DFT results

Compound  Space group  Functional  HSE06 equilibrium volume at room temperature with phonon contributions [Å3/atom]  Fraction of the positive expansion contribution compensated by NTE modes (mode Grüneisen parameter γ_i < 0) at room temperature, calculated with HSE06 [%]  experiment
cristobalite-type BPO4  I-4  first-order quasi-harmonic phonons in HSE06 (with r2SCAN's k-mesh correction)  10.86  0.00  volume = 10.38 Å³/atom (diffraction)